Sr2AuZn (#160)
functional: LDA
average volume per atom: 32 Å³/atom

LiNi2P2 (#69)
functional: PET-OMat-S (machine-learned potential)
average volume per atom: 13 Å³/atom
measured: LiNi2P2 (I4/mmm): volume = 13.04 Å³/atom (diffraction)

Pb2TeBr2 (#12)
functional: rVV10
average volume per atom: 36 Å³/atom

barium hexafluorostannate (#166)
functional: PBEsol
average volume per atom: 15 Å³/atom

Zr3Si5 (P-62m)
functional: HSE06
average volume per atom: 17 Å³/atom

Mg2RuGa3 (#166), biaxially strained by -2% in the (0001) plane
functional: PBEsol
average volume per atom: 16 Å³/atom

TiMnIrSn (#216)
functional: r2SCAN+rVV10
average volume per atom: 15 Å³/atom

BaInGeH (#156)
functional: SevenNet-0 (machine-learned potential)
average volume per atom: 25 Å³/atom

Hf2SiO (P63/mmc)
functional: r2SCAN+SOC
average volume per atom: 14 Å³/atom

Al6P5As (#21), under 2 GPa pressure
functional: PET-OMAD-S (machine-learned potential)
average volume per atom: 20 Å³/atom

barium cyanamide (#166)
functional: PBEsol
average volume per atom: 20 Å³/atom

IrIn6 (#123), biaxially strained by -3% in the (110) plane
functional: PET-MAD-S 1.6 (machine-learned potential)
average volume per atom: 23 Å³/atom

InGa2B2Bi5 (#160)
functional: r2SCAN+SOC
average volume per atom: 29 Å³/atom

ScAl3N4 (#156), biaxially strained by +0.5% in the (0001) plane
functional: vdW-DF2
average volume per atom: 12 Å³/atom

Ag2CdSiSSe3 (#8), biaxially strained by +1% in the (001) plane
functional: SevenNet-0 (machine-learned potential)
average volume per atom: 26 Å³/atom

AsNO (I212121)
functional: PET-OMat-S (machine-learned potential)
average volume per atom: 16 Å³/atom